First-principles data

Formula  Symmetry  System  Method  Remark  Result  expt.
rhombohedral BN  -  2D sheet, 2-layer slab  LDA  -  electron band mass 0.50 m_0  -
Cu$_{2}$Ni (0 0 1)  I4/mmm, #139  21.1 Å thin film  MEAM (force field)  -  specific surface energy 1.39 J/m^2  -
PtSTe  Cm, #8  -  PBEsol  -  density of states within about 0.4 eV of the Fermi energy 0.297 states/eV per atom  -
monoclinic HfO$_{2}$ (0 0 1)  -  10.5 Å thin film  PET-OMat-S+D3(BJ) (machine-learned potential)  doubtful: the cells may differ in a second way, such as a distortion that only some of them made, so their differences needn't come from the stated change  specific surface energy 1.79 J/m^2  -
In$_{2}$SSe  Cm, #8  2D sheet, 2-layer slab  PBEsol+D3(BJ)  -  ionization potential 5.44 eV  -
Hg$_{2}$SeTe (11$\bar{2}$0)  P3m1, #156  8.9 Å thin film  HSE06  -  calculated min. direct gap 1.433 eV  -
1T-Te$_{2}$V  P$\bar{3}$m1, #164  2D sheet, 3-layer slab  PBE+D3(BJ)  -  density of states within about 0.2 eV of the Fermi energy 0.658 states/eV per atom; spin polarisation of the electronic states near the Fermi level -5.14 %; largest local spin magnetic moment μ$_{spin}$ 0.681 Bohr magnetons  -
C$_{5}$Hf$_{3}$Zr$_{2}$  R$\bar{3}$m, #166  N atom occupying a C lattice site (N$_{C}$) (next to 6 Zr), with 6.67% nitrogen  PBE  -  density of states within about 0.4 eV of the Fermi energy 0.151 states/eV per atom  -
HfTi2Nb3CN5  Cm  -  PBEsol  doubtful: the cell and its end members may not have kept one structure  alloy formation enthalpy from the C2/m parent compounds HfTi$_{2}$Nb$_{3}$N$_{6}$ and HfTi$_{2}$Nb$_{3}$C$_{6}$ -24.76 meV atom⁻¹  -
Al$_{2}$Li$_{3}$  R$\bar{3}$m, #166  +1% in-plane biaxial strain, (0001)-oriented (pseudocubic {111})  r2SCAN+rVV10  -  density of states within about 0.4 eV of the Fermi energy 0.180 states/eV per atom  -
PbGe2C  P-6m2  (11-20) surface, 7.9 Å film  PBE  -  density of states within about 0.2 eV of the Fermi energy 0.364 states/eV per atom  -
LiAlW2O8  P2  neutral W interstitial, 24-atom cell  PBE  -  maximum displacement of a host atom from its unrelaxed position 2.737 Å  -
Sb$_{2}$Te$_{3}$  R$\bar{3}$m, #166  2D sheet, 3-layer slab  HSE03  -  ionization potential 4.71 eV  -
N$_{2}$TiZr (11$\bar{2}$0)  P$\bar{6}$m2, #187  9.1 Å thin film  PW91  -  density of states within about 0.2 eV of the Fermi energy 0.531 states/eV per atom  -
CuNb (11$\bar{2}$0)  P6$_{3}$/mmc, #194  6.0 Å thin film  PBEsol  -  average distance from each atom to its closest neighbor 2.417 Å; slab thickness between the outermost nuclei 3.984 Å; min. internuclear distance 2.331 Å  -
InGaBi2  P-4m2  (001) surface, 19.1 Å film  PBE+D3(BJ)  -  WF 4.29 eV  -
BTa (0 0 1)  Cmcm, #63  6.3 Å thin film  PBE  doubtful: it includes the strain energy of another functional's geometry  specific surface energy 3.53 J/m^2  -
InAl3C3  P-6m2  N substituting for C (4-fold site), 16.7% N  PBEsol  -  a 3.365 Å; c-axis lattice parameter 9.474 Å; ⟨d$_{NN}$⟩ (dopant site, 4-fold coordination) 2.052 Å; volumetric strain based on volume per atom -1.853 %  -
Cs2PtCl3I3  R3m  -  PBE  -  atomic volume 40.1 A^3/atom  -
MgO$_{4}$Zn$_{3}$ (0 1 0)  Amm2, #38  4.0 Å thin film  PBE  -  average distance from each atom to its closest neighbor 1.929 Å; slab thickness between the outermost nuclei 2.756 Å; min. internuclear distance 1.885 Å  -
Ge$_{2}$N$_{2}$O  Cmc2$_{1}$, #36  -  PBE+D3(BJ)  doubtful: it includes the strain energy of another functional's geometry  heat of formation -0.54 eV per atom  -
Hg$_{4}$STe$_{3}$  Pmm2, #25  -  PBE  -  calculated HOMO-LUMO gap 0.000 eV  -
AgTaO3  R-3c  (11-20) surface, 10.9 Å film  r²SCAN  doubtful: it includes the strain energy of another functional's geometry  specific surface energy 0.97 J/m^2  -
O$_{3}$SiZn  C2/m, #12  -  MACE-MPA-0 (machine-learned potential)  -  atomic volume 9.9 A^3/atom  O3SiZn (C2/c): volume = 11.05 Å³/atom (diffraction)